Simulation summary

r²SCAN run on Mg₂GeN₂ (No. 135) finished: E_f = -0.63 eV atom⁻¹
r²SCAN+rVV10 run on Ge₂Te₃ (No. 147) finished: energy barrier for interlayer sliding = 5.46 meV/Å^2, interlayer sliding barrier (at the harder gap if there are two) = 5.46 meV/Å^2
HSE run on Cs₃(CO₃)Cl (No. 62) finished: calculated band gap = 4.42 eV
evGW0 run on rhombohedral C60 polymer (C) finished: calculated band gap = 1.84 eV; vs experimental value: C (diamond, Fd-3m): band gap = 5.3 eV (0 K)
r²SCAN run on Ho8IrCu8Pb7 (Fmm2), no spin (remark: 4f levels left out) finished: calculated band gap = 0.00 eV
r²SCAN+rVV10 run on Nb₂S(001) slab (No. 12) finished: surface energy per unit area = 1.13 J m⁻²
a Pourbaix diagram (r²SCAN, with tabulated energies of ions and oxides) run on Zr₃AlC₂ MAX phase (No. 194), pH: 0 finished: aqueous decomposition free energy ΔG_pbx at 0 V and pH 0 = 3.16 eV atom⁻¹, proportion of atoms other than O and H forming aqueous or gaseous species at 0 V and pH 0 = 50 %, Pilling–Bedworth ratio for the O-containing solids formed at pH 0 and 0 V = 1.1
HSE run on RaBe(AsO₄)F (No. 9) finished: calculated minimum direct band gap = 6.67 eV